Simulation summary

Crystal	Space group	Case	Functional	Remark	Result	experimental value
C3H4SeS	P-1	-	r2SCAN+rVV10	-	calculated direct gap E_g^dir 1.44 eV	-
triclinic K2Si4S9	No. 1	-	r²SCAN	-	calculated direct gap E_g^dir 2.31 eV	-
tetragonal Rb2NaNiF6	No. 139	-	r2SCAN+U	-	density 4.21 g/cm3; energy relative to competing phases -21 meV atom⁻¹	-
orthorhombic MgAlPSe	No. 31	-	r2SCANh	-	calculated E_g 3.3 eV	-
kesterite Cu2ZnGeTe4	-	-	r2SCAN+rVV10	-	bulk modulus B_0 57 GPa	-
cubic aluminum trifluoride	No. 227	-	GGA-PBE	-	magnetic moment per atom 0.0 μB per atom	-
cubic MnPd3N	No. 221	-	GGA-PBE	-	magnetic moment per atom 0.0 μB per atom	-
orthorhombic LaMgSn	No. 62	no spin	r²SCAN	-	calculated E_g 0.0 eV	-
hexagonal Ta2Cr3Fe	No. 194	-	GGA-PBEsol	-	density 12.11 g/cm3; density of states at the Fermi energy 1.32 per eV per atom	-
LiFeP	P4/nmm	-	r²SCAN	-	density 3.70 g/cm3; energy relative to competing phases -35 meV atom⁻¹; cohesive energy per atom 3.81 eV/atom	-
Tl2LaBr5	Pnma	-	rev-vdW-DF2	-	atomic volume 32 Å3/atom	-
trigonal TlPt2Se3	No. 164	-	HSE06+D3	-	atomic volume 21 Å3/atom	-
cubic K2CuIO6	No. 225	-	r²SCAN	-	atomic volume 12 Å3/atom	-
monoclinic Li2CrMn3As3	No. 15	-	r²SCAN	-	largest atom-resolved magnetic moment 3.99 Bohr magnetons; μ_0M 0.00 T	-
tetragonal yttrium orthotantalate	No. 141	-	r²SCAN	-	magnetic moment per atom 0.0 μB per atom	-
orthorhombic TiFe6Co3	No. 47	-	GGA-PBE	-	calculated E_g 0.0 eV	-
beta-tin(II) selenide	-	-	HSE	-	calculated E_g 0.5 eV	SnSe (Pnma): band gap = 0.9 eV (indirect)
rhombohedral Cs7Th6Cl31	No. 148	-	HSE	-	calculated direct gap E_g^dir 4.83 eV	-
trigonal CsCoSn2S6	No. 162	-	GGA-PBE	-	atomic volume 30 Å3/atom	-
rhombohedral Li7P5	No. 160	-	LAK	-	heat of formation -0.6 eV/atom	-
ZnAsO2F	P1	-	HSE06+D3	-	heat of formation -1.6 eV/atom	-
Cs2NaAlP2	Ibam	-	vdW-DF3-opt2	-	heat of formation -0.6 eV/atom	-
orthorhombic CeMnRu2Si2	No. 65	-	the learned potential PET-OMATPES, at its own relaxed structure and not DFT's	-	volume V after geometry optimisation with a machine-learned force field 16.16 Å3/atom; ML-potential energy of formation for structures optimised with the same potential -0.669 eV/atom; energy relative to competing phases from a machine-learning potential at its own optimized geometries 117 meV atom⁻¹	-
orthorhombic Lu2ZnZrO6	No. 36	-	GGA-PBEsol	-	direction-averaged CLTE (PBEsol, full QHA, T = 300 K) 8.5 ×10⁻⁶ K⁻¹; fraction of the positive expansion contribution compensated by NTE modes (mode Grüneisen parameter γ_i < 0) at 300 K, calculated with PBEsol 0.0 %	-
orthorhombic K2VAsO5	No. 28	-	r²SCAN	-	density 3.05 g/cm3; energy relative to competing phases 35 meV atom⁻¹; cohesive energy per atom 4.72 eV/atom	-
monoclinic LiNi2MnO6	No. 5	-	r2SCAN+U	-	largest atom-resolved magnetic moment 2.59 Bohr magnetons; μ_0M 0.00 T; FM stabilisation energy against the most favourable competing order -12 meV per magnetic atom	-
rhombohedral CaMoO3	No. 167	-	r²SCAN	-	atomic volume 12 Å3/atom	CaMoO3 (Pnma): volume = 11.84 Å³/atom (diffraction)
Cs2(O2)(OH)·H2O	P1	-	r²SCAN	the magnetic order is undecided	largest atom-resolved magnetic moment 0.32 Bohr magnetons; μ_0M 0.08 T; FM stabilisation energy against the most favourable competing order 0.0 meV per magnetic atom	-
triclinic BiHf2TaO8	No. 1	-	r²SCAN	-	density 10.37 g/cm3; energy relative to competing phases 97 meV atom⁻¹; cohesive energy per atom 6.82 eV/atom	-
cubic LiAu2CrF6	No. 225	-	r2SCAN+U	the magnetic order is undecided	magnetic moment per atom 0.0 μB per atom	-
calcite-type cadmium(II) carbonate	-	-	GGA-PBE	-	bulk modulus B_0 89 GPa	bulk modulus = 97 GPa
tetragonal NaMn2P2	No. 139	-	r²SCAN	-	atomic volume 17 Å3/atom	-